DFT results

When Ba$_2$Cu$_2$HfSe$_3$S$_2$ [#12] is calculated with MACE-MPA-0 (machine-learned potential), the transverse speed of sound in a polycrystal is 1.919 km/s and the elastic Debye temperature is 219.1 K. We ran PBEsol on Sr2CdBi2 [Cmc21] and found that its volume is 34.1 Å³/atom. We ran PBEsol+D3(BJ) on ZnGaAlS$_3$O [#1] and found that its calculated band gap is 2.04 eV. We ran r2SCAN on YSc$_3$Al$_4$Pb$_4$ [#8] and found that its mean distance from the Pb site to its 9 nearest neighbours is 3.053 Å. We ran HSE06 on K$_2$Na$_2$GeO$_4$ [#12] (lattice parameters set to K$_2$Na$_2$SnO$_4$ values) and found that its calculated band gap is 2.13 eV. When Ba$_2$PtZnN [#123] is calculated with PBEsol, the density of states within about 0.2 eV of the Fermi level is 0.708 states/eV per atom, the shear modulus (Hill average) is 27.33 GPa, the Young's modulus (Hill average) is 71.20 GPa, the elastic constant C11 is 90.20 GPa, the elastic constant C12 is 19.28 GPa and the elastic constant C13 is 32.95 GPa. We ran r2SCAN on Mg$_2$PbGePAs$_3$ [#1] and found that its hole mass (harmonic mean over directions) is 0.236 m_e. We ran HSE06 on NbPd$_2$Al [#123] and found that its calculated band gap is 0.00 eV. We ran HSE06 on SiO$_2$ [#182] (+1.6% [0001] uniaxial strain) (remark: without LO-TO splitting) and found that its highest zone-center phonon frequency is 1233 cm-1. In the lab, unstrained SiO2 (P42/mnm) shows a highest zone-centre phonon of 966.2 cm⁻¹ (Raman). We ran r2SCAN on Ba$_3$Ga$_3$Ge$_2$SbO$_{14}$ [#150] (remark: without LO-TO splitting) and found that its highest zone-center phonon frequency is 826 cm-1. We ran PET-OMat-S (machine-learned potential) on Ag$_2$CdTiTe$_4$ [#121] and found that its shear modulus (Hill average) is 8.68 GPa, its Young's modulus (Hill average) is 24.21 GPa, its elastic constant C11 is 45.97 GPa, its elastic constant C12 is 34.29 GPa, its elastic constant C13 is 34.90 GPa and its elastic constant C33 is 47.08 GPa. When LaYBi$_2$ [#166] is calculated with r2SCAN (remark: without LO-TO splitting), the highest zone-center phonon frequency is 159 cm-1.